Computed values

SbTe3 in R-3m / rev-vdW-DF2 / V/N: 32.7 Å³/atom
NaVMo2Se6 in P6_3/mcm, temperature: 300 / r2SCAN meta-GGA / κL,c(300 K) from DFT (r2SCAN) + phonon BTE: 0.47 W m⁻¹ K⁻¹
HoTm6S8 in Fm-3m / r2SCAN meta-GGA / shear modulus G: 59 GPa / elastic modulus: 147 GPa
HfBeSi in I4_1md / r²SCAN+rVV10 / shear modulus G: 124 GPa / elastic modulus: 293 GPa
InTeI in P3m1 / r²SCAN+rVV10 / V/N: 39.6 Å³/atom [lab value: InTeI (P21/c): volume = 38.96 Å³/atom (diffraction)]
Li3MgHf12N16 in C2/m / r2SCAN meta-GGA / formation energy per atom: -1.82 eV atom⁻¹
La5CuBi3 in P6_3/mcm, (10-12) face / DFT (PBEsol) / work function φ: 3.16 eV
BN in F-43m, temperature: 300, grain: 20 / HSE06 hybrid DFT / lattice part of the thermal conductivity parallel to c at 300 K (Boltzmann transport theory, HSE06 hybrid DFT): 971.21 W m⁻¹ K⁻¹ [lab value: thermal conductivity = 7.4 W/(cm K), or 740 W/(m K) (zincblende)]
Ge2V2O7 in C2/c / r²SCAN+U / bulk modulus K: 100 GPa
monoclinic BaBiO3 in C2/m / HSE06 hybrid DFT / computed band gap: 0.68 eV
Mn3Al5 in I4/mmm / DFT (PBEsol) / intrinsic (phonon-limited) resistivity along the easy transport direction at 300 K: 15.72 μΩ·cm / average phonon-limited current spin polarization: 20 % / unsigned mean current spin polarisation with phonon scattering alone: 20 % / maximum current spin polarization in any direction (electron–phonon scattering only): 43 %
Y4SbTe3 in Pm-3m / r2SCAN meta-GGA / mass per unit volume: 6.07 g cm⁻³ / formation energy with respect to competing phases: 15 meV per atom / cohesive energy Ec: 4.75 eV atom⁻¹ / density of states at the Fermi energy: 0.51 per eV per atom
Ni2Cu4Ga6Al3 in P4/mmm, (111) surface, no spin / r2SCAN meta-GGA / work function φ: 4.63 eV
BiTaO4 in P-1 / HSE06 hybrid DFT / ion-clamped dielectric constant: 5.11 / lowest Γ-point optical vibrational wavenumber: 47 cm^-1 / ω_max(Γ) with LO–TO splitting: 929 cm^-1
PbPtSe3 in Pnma / r²SCAN+rVV10 / magnetic moment per atom: 0.00 μ_B/atom
cubic YOF in F-43m, temperature: 300 / Boltzmann equation in r²SCAN / r2SCAN direction-averaged lattice thermal conductivity κL at 300 K: 13.8 W m⁻¹ K⁻¹ / smallest eigenvalue of the κL tensor at 300 K (r2SCAN-BTE): 13.76 W m⁻¹ K⁻¹ / κL anisotropy (max/min) at 300 K from the r²SCAN phonon BTE: 1.00 / mean relative phonon linewidth at 300 K (BTE, r2SCAN): 2.40 % / proportion of κL due to wave-like phonon tunnelling at 300 K (Boltzmann equation, r2SCAN): 3.00 %